DFT results

## Mg2AsBr [R-3m], +1% biaxial strain in the (10-10) plane
LDA results
volume: 22.5 Å³/atom

## CCr3N3Ta [P3m1], +1.6% uniaxial strain along [0001]
PET-MAD-S 1.6 (machine-learned potential) results
energy relative to the unstrained cell: 4.297 meV/atom
uniaxial stress, positive in tension: 9.468 GPa

## ScN [P63/mmc], at 10 GPa
PBE results
calculated smallest direct gap: 1.043 eV
experiment: ScN (rock-salt, Fm-3m) at ambient pressure: smallest direct gap = 2.1 eV

## AlGaMn2 [Pmmm], spins alternating (100) planes
PBE results
volume: 13.6 Å³/atom

## O2Ti [P3_221], on the lattice of GeO2
PBEsol results
remark: without LO-TO splitting
highest zone-center phonon: 890 cm-1
experiment: unstrained O2Ti (rutile, P42/mnm): highest zone-centre phonon = 826 cm⁻¹ (Raman-active B2g mode)

## B1 AlN, +2% uniaxial strain along [111], other dimensions held
B3LYP results
calculated band gap: 6.03 eV
experiment: unstrained AlN (P63mc): band gap = 6.28 eV

## SSiZr [P4/nmm], +1.6% uniaxial strain along [100], other dimensions held
PBE results
calculated band gap: 0.00 eV
experiment: unstrained SSiZr (tetragonal layered, P4/nmm): band gap = 0 eV (metallic, no gap)

## O3Sc2 [R3m], -1.2% uniaxial strain along [11-20]
r2SCAN results
hole mass (harmonic mean over directions): 0.996 m_e